First-principles data

r²SCAN+U+rVV10 gives K6Fe3Br14 (space group P1) an electron density of states mass of 10 m_e, an effective density of conduction states at 300 K of 8.2e+20 per cm³, a distance to the next conduction band of its spin of 0.02 eV, a distance to the conduction bottom of the other spin of 2.05 eV, a hole mass of 16 m_e and a hole density of states mass of 6.3 m_e.
DFT-r2SCAN gives TiO(SO4) (space group C2/c) a mean Bader basin volume (Ti) of 7.0 Å³, a mean Bader basin volume (S) of 3.4 Å³ and a mean Bader basin volume (O) of 14.7 Å³.
r²SCAN+U gives CuTa2O6 (space group Imm2) a mean Bader charge (Cu) of 1.23 e, a mean Bader charge (Ta) of 3.06 e and a mean Bader charge (O) of -1.23 e.
DFT-r2SCAN gives SrZr6O2F22 (space group P63mc) an energy above hull of 0.0 meV/atom, a cohesive energy of 6.02 eV/atom and a density of 4.91 g/cm³.
r²SCAN+U shifted to the HSE06 gap predicts that LiV(HPO4)2 (space group P21212) has an onset of direct absorption at 1 per μm of 3.33 eV, a calculated onset above band gap of 0.24 eV, an onset of direct absorption at 10 per μm of 5.21 eV, a direct absorption at 589 nm of 0.00 per μm and an efficiency of an ideal solar cell 0.5 μm thick by direct absorption of 1.9 %.
DFT-r2SCAN gives Mn2C (space group Pnnm) a mean interband ε2 from 800 to 2500 nm of 18.
DFT-r2SCAN gives Pd12Cu6Se (space group R-3) a volume of 14.1 Å³ per atom.
DFT-r2SCAN predicts that HfRuPtZn (space group F-43m) has an interband ε2 (3 eV) of 16 and an interband ε2 (5 eV) of 14.
DFT-r2SCAN gives HfTa2Al2 (space group P4/mbm) an interband ε2 (3 eV) of 16 and an interband ε2 (5 eV) of 9.6.
DFT-r2SCAN gives BaAgIn3 (space group Cmcm) (remark: metallic, and in good metals electrons carry most of the heat) a bulk over shear modulus of 2.17, a longitudinal sound speed of 3.29 km/s, a transverse sound speed of 1.76 km/s, a mean sound speed of 1.96 km/s, a Debye temperature of 192 K and a minimum lattice thermal conductivity of 0.41 W/(m K).
r²SCAN+U gives Cu3ZnW4O16 (space group P1) a net magnetic moment of 0.00 μB per atom.
r²SCAN shifted to the HSE06 gap+SOC predicts that Bi2SnS4 (space group C2/m) has a refractive index at 589 nm (at 31° from a) of 3.89, a refractive index at 589 nm (along b) of 3.96 and a refractive index at 589 nm (at 58° from c) of 3.83.
DFT-r2SCAN gives FeBeSi (space group I4mm) a hole mass (in the ab plane) of 0.59 m_e and a hole mass (along c) of 0.27 m_e.
r²SCAN+U shifted to the HSE06 gap predicts that CeMoBO6 (space group P21/c) has an onset of direct absorption at 1 per μm of 3.08 eV, a calculated onset above band gap of 0.03 eV, an onset of direct absorption at 10 per μm of 5.96 eV, a direct absorption at 589 nm of 0.00 per μm and an efficiency of an ideal solar cell 0.5 μm thick by direct absorption of 3.1 %.
r²SCAN+U gives Sr2Fe2O5 (space group Fmmm) a mean Bader basin volume (Sr) of 15.9 Å³, a mean Bader basin volume (Fe) of 9.2 Å³ and a mean Bader basin volume (O) of 14.6 Å³.
r²SCAN+rVV10 predicts that LaHgTc2O8 (space group P-3m1) has a site moments (Tc) of 0.20 μB.
r²SCAN+rVV10 gives Ba2AuS (space group Pmmn) a mean Bader charge (Ba) of 1.36 e, a mean Bader charge (Au) of -1.24 e and a mean Bader charge (S) of -1.47 e.
GW (G0W0@r²SCAN) gives beta-ZnP2 a calculated least direct gap of 1.57 eV, a quasiparticle weight at valence top of 0.77, a quasiparticle weight at conduction bottom of 0.78, a calculated band gap with spin-orbit coupling of 1.57 eV and a calculated least direct gap with spin-orbit coupling of 1.57 eV. When ZnP2 (P21/c) is measured, the band gap is 1.6 eV (a direct gap, at an unstated temperature, from exciton absorption spectra) and the band gap is 1.6 eV (black modification (type 2), single crystal, 2 K, from D exciton series, E perpendicular to c).
DFT-r2SCAN gives BaBi2O6 (space group P-31m) an electron density of states mass of 0.49 m_e, an effective density of conduction states at 300 K of 8.5e+18 per cm³, a distance to the next conduction band of 2.01 eV, a hole mass of 4.3 m_e, a hole density of states mass of 16 m_e and an effective density of valence states at 300 K of 1.6e+21 per cm³.
r²SCAN+rVV10 gives NpI2F (space group R3m) a volume of 30.2 Å³ per atom.
DFT-r2SCAN predicts that Sr2Pd6InSb (space group C2/m) has an absorption of a small sphere in water (400 to 700 nm) of 20 μm²/μm³ and an absorption of a small sphere in water (700 to 1350 nm) of 6.7 μm²/μm³.
DFT-r2SCAN gives L21 Co2MnAl an absorption of a small sphere in water (400 to 700 nm) of 7.4 μm²/μm³ and an absorption of a small sphere in water (700 to 1350 nm) of 5.6 μm²/μm³.
DFT-r2SCAN gives HfSe (space group P63/mmc) a states at the Fermi level per eV per atom of its element (Hf 5d) of 0.48 and a states at the Fermi level per eV per atom of its element (Se 4p) of 0.033.
DFT-r2SCAN predicts that Cs2TlZn2F7 (space group I4/mmm) has a mean electron effective mass of 0.59 electron masses.
DFT-r2SCAN gives Ba3Ag4Zn2 (space group C2/m) a width of hyperbolic range of 0.00 eV and a mean interband ε2 from 800 to 2500 nm of 28.
DFT-r2SCAN gives HfTaV2Ge2 (space group P4mm) a sizes of spin moments (with spin-orbit coupling, V) of 0.60 μB.
DFT-r2SCAN predicts that Hf4FeCo3 (space group I4/mmm) has an elastic constant (C11) of 262 GPa, an elastic constant (C12) of 108 GPa, an elastic constant (C13) of 91.4 GPa, an elastic constant (C33) of 278 GPa, an elastic constant (C44) of 78.4 GPa and an elastic constant (C66) of 93.9 GPa.
DFT-r2SCAN gives ZrRhPdGa (space group I-4m2) an electrons per atom (filled shells, Ga 4s) of 1.2, a band centre from the Fermi level (filled shells, Ga 4s) of -7.29 eV, an electrons per atom (filled shells, Ga 4p) of 2.3 and a band centre from the Fermi level (filled shells, Ga 4p) of -3.49 eV.
DFT-r2SCAN predicts that BaPtCuAl5 (space group Imm2) has a plasma frequency of 4.81 eV, a rms Fermi velocity of 7.89 ×10⁵ m/s, a resistivity times mean free path of 17.9 ×10⁻¹⁶ Ω m², a lowest plasma frequency of 4.30 eV, a highest plasma frequency of 5.57 eV and a resistivity times mean free path along best axis of 13.5 ×10⁻¹⁶ Ω m².
r²SCAN+SOC gives C7H6O2 (space group P21/c) a r2SCAN gap with the coupling of 3.07 eV.
r²SCAN shifted to the HSE06 gap predicts that Na2CePmS4 (space group P2/m) has a refractive index at long wavelengths of 2.07, an electronic permittivity of 4.28, a refractive index at 589 nm of 2.13, a birefringence at long wavelengths of 0.109, a birefringence at 589 nm of 0.127 and a Abbe number of 21.
DFT-r2SCAN gives ScZrFeSi2 (space group C2/m) an electrons per atom (filled shells, Sc 3d) of 1.9, a band centre from the Fermi level (filled shells, Sc 3d) of -1.71 eV, an electrons per atom (filled shells, Zr 4d) of 3.2, a band centre from the Fermi level (filled shells, Zr 4d) of -2.41 eV, an electrons per atom (filled shells, Fe 3d) of 6.9 and a band centre from the Fermi level (filled shells, Fe 3d) of -2.26 eV.